Simulation summary

r2SCAN meta-GGA predicts that Ga<sub>3</sub>Co<sub>2</sub>Th in P6/mmm has a bulk modulus B of 123 GPa. r2SCAN meta-GGA predicts that Al<sub>2</sub>Zn in P-3m1 has a bulk modulus B of 91 GPa. r2SCAN meta-GGA gives InScTe<sub>3</sub> in Cmc2<sub>1</sub> a bulk modulus B of 19 GPa. r2SCAN meta-GGA gives AlScCO in P6<sub>3</sub>mc a bulk modulus B of 185 GPa. r2SCAN meta-GGA gives TcCe<sub>2</sub> in I4/mmm a bulk modulus B of 97 GPa. r2SCAN meta-GGA gives Al<sub>2</sub>Cu<sub>3</sub>Sc in P6<sub>3</sub>/mmc a bulk modulus B of 118 GPa. r2SCAN meta-GGA gives Pd<sub>7</sub>Mo in I4/mmm a bulk modulus B of 199 GPa. r2SCAN meta-GGA predicts that Li3TbP2 in P-3m1 has a bulk modulus B of 66 GPa. r2SCAN meta-GGA gives titanium tin carbide MAX phase a bulk modulus B of 146 GPa. Experimentally, it has a bulk modulus of 152 GPa (211 MAX phase, hexagonal, powder, 300 K, high-pressure synchrotron XRD in DAC). r2SCAN meta-GGA gives zircon-type bismuth orthovanadate a bulk modulus B of 125 GPa. As measured, BiVO4 (C2/c) has a bulk modulus of 150 GPa. r2SCAN meta-GGA predicts that ZrSc<sub>2</sub>Te<sub>4</sub> in C2/m has a bulk modulus B of 52 GPa. r²SCAN+rVV10 predicts that Sc<sub>2</sub>SiTe in R-3m has a bulk modulus B of 74 GPa. DFT-LDA predicts that ε-iron monosilicide has a bulk modulus B of 251 GPa. In the lab, it shows a bulk modulus of 173 GPa (B20, ultrasonic spectroscopy). DFT (PBEsol) predicts that GaVTiN in P6<sub>3</sub>mc has a bulk modulus B of 184 GPa. r2SCAN meta-GGA gives cubic antiperovskite BiSr<sub>3</sub>N a bulk modulus B of 48 GPa. DFT (PBEsol) gives Sm3Co6Sn5 in Immm a bulk modulus B of 109 GPa. r2SCAN meta-GGA predicts that AlMg<sub>2</sub>AgSe<sub>4</sub> in I-42m has a bulk modulus B of 54 GPa. r2SCAN meta-GGA gives Ni8Ge2B3 in Pmmn a bulk modulus B of 217 GPa. r2SCAN meta-GGA predicts that ZrLi<sub>2</sub>TeO<sub>6</sub> in R3 has a bulk modulus B of 134 GPa. r²SCAN+U gives FeBiO<sub>4</sub> in I4<sub>1</sub>md a bulk modulus B of 169 GPa. r²SCAN+rVV10 gives CdCa<sub>3</sub>O<sub>4</sub> in Cmmm a bulk modulus B of 127 GPa. r2SCAN meta-GGA predicts that AuRh<sub>2</sub> in P-3m1 has a bulk modulus B of 222 GPa. r2SCAN meta-GGA gives yavapaiite-type SrGeP<sub>2</sub>O<sub>8</sub> in C2/m a bulk modulus B of 87 GPa. r²SCAN+rVV10 predicts that InGd<sub>3</sub>O<sub>6</sub> in Ia-3 has a bulk modulus B of 147 GPa.